orthorhombic TiSi2 [Immm, No. 71] | PBE | cell volume per atom 14.3 A^3/atom [expt.: TiSi2 (Fddd): volume 14.14 Å³/atom (diffraction)]
tetragonal GeSb2Se2Te2 [I-4m2, No. 119] | PBEsol | cell volume per atom 28.3 A^3/atom
Sr3TiRuO7 [I4mm] | PBEsol | cell volume per atom 12.7 A^3/atom
rhombohedral AgBiSe2 [R-3m, No. 166] | PET-OMat-S (machine-learned potential) | cell volume per atom 33.6 A^3/atom [expt.: AgBiSe2 (P-3m1): volume 24.80 Å³/atom (diffraction)]